[GGA-PBEsol] TiTa5Ni2 (P-4m2): elastic Debye temperature θD = 354.2 K
[HSE06] TiSi2 (P21/m): elastic Debye temperature θD = 729.2 K; vs lab value: TiSi2 (Fddd): Debye temperature = 727 K (single crystal, from elastic constants, Hill average of Nakamura's measured single-crystal elastic constants)
[r²SCAN] La2Fe2CoPtB4 (C222): elastic Debye temperature θD = 434.5 K
[PET-OMat-S (machine-learned potential)] ordered Sr0.5Ca0.5PdAg (Imm2): elastic Debye temperature θD = 224.8 K
[PET-OMAD-S (machine-learned potential)] ordered BaMgAgAl0.25Ga0.75 (R3m): elastic Debye temperature θD = 186.8 K
[r²SCAN] Y4Se3STe2 (C2): elastic Debye temperature θD = 238.6 K
[GGA-PBEsol] TiTa2Nb6 (C2/m): elastic Debye temperature θD = 263.2 K
[GGA-PBEsol] WCoNi2 (I4/mmm): elastic Debye temperature θD = 455.1 K
[GGA-PBEsol] MgNi2Al (P4/mmm): elastic Debye temperature θD = 445.0 K
[PET-OMat-S (machine-learned potential)] Y2CoIn (Cmcm): elastic Debye temperature θD = 220.9 K
[GGA-PBEsol] CaCuO2 (Cmmm): elastic Debye temperature θD = 559.0 K
[r²SCAN] ordered In0.25Al0.75P (Pmm2): elastic Debye temperature θD = 466.1 K
[GGA-PBEsol] MoMn2Si (C2/m): elastic Debye temperature θD = 573.3 K
[GGA-PBEsol] TaCoCuAl (P4mm): elastic Debye temperature θD = 405.6 K
[GGA-PBEsol] CaPdIn2 (Cmcm): elastic Debye temperature θD = 241.3 K
[MACE-MPA-0 (machine-learned potential)] Y2ScNiZn2 (P2/m): elastic Debye temperature θD = 308.0 K